Simulation summary

Al3As6GaIn3Sb (Cm, monoclinic) was studied in SevenNet-l3i5 (machine-learned potential), where its highest Γ-point phonon frequency of the simulation cell equals 322.9 1/cm and its E_mix (ref. In3Ga4SbAs6 and In3Al4SbAs6, both Cm) equals -5.511 meV atom⁻¹.
Within DFT (PBEsol), Au2CdSSeSnTe2 (Cm, monoclinic) is found to have an enthalpy of formation of -0.14 eV per atom.
Within HSE06+D3(BJ), S6Se2Zr (C2/m, monoclinic) is found to have an electron effective mass of 0.24 m_0.
α-O5V2 (Pmmn, orthorhombic) ((001)-plane biaxial strain: +0.5%) was studied in DFT (PBEsol), where its calculated minimum direct band gap equals 2.042 eV. In the lab, unstrained O5V2 (Pmmn) shows a smallest direct gap of 2.3 eV (powder, diffuse reflectance).
IrNiSi3W (Pmm2, orthorhombic) was studied in hybrid DFT (HSE06), where its N(E) within ~0.4 eV of E_F equals 0.417 states/eV per atom.
AlGaIn2Se4 (P1, triclinic) ((001)-plane biaxial strain: -1.6%) was studied in TASK, where its calculated minimum direct band gap equals 1.537 eV.
Al2Si2Ti (P-3m1, trigonal) was studied in LAK, where its N(E) within ~0.2 eV of E_F equals 0.283 states/eV per atom.
Ga5As2Sb3 (Imm2) was studied in PET-OMAD-S (machine-learned potential), where its volume per atom equals 26.1 Å^3/atom.
α-Bi ((11-20)-plane biaxial strain: -0.8%) was studied in DFT-LDA (remark: without LO-TO splitting), where its highest Γ-point phonon frequency equals 97 1/cm. In experiments on unstrained Bi (rhombohedral, R-3m), the highest zone-centre phonon is 100 cm⁻¹ (inelastic neutron scattering).
Cd5HgS4Te2 (R3, rhombohedral) was studied in PET-MAD-S 1.6+D3(BJ) (machine-learned potential), where its bulk elastic modulus equals 51 GPa.
Within hybrid DFT (HSE06), ZnCdAs2O7 (Cc) is found to have a calculated E_gap of 3.89 eV.
Within GAM, CaO6TeZn2 (R3, rhombohedral) is found to have an electron effective mass of 0.34 m_0.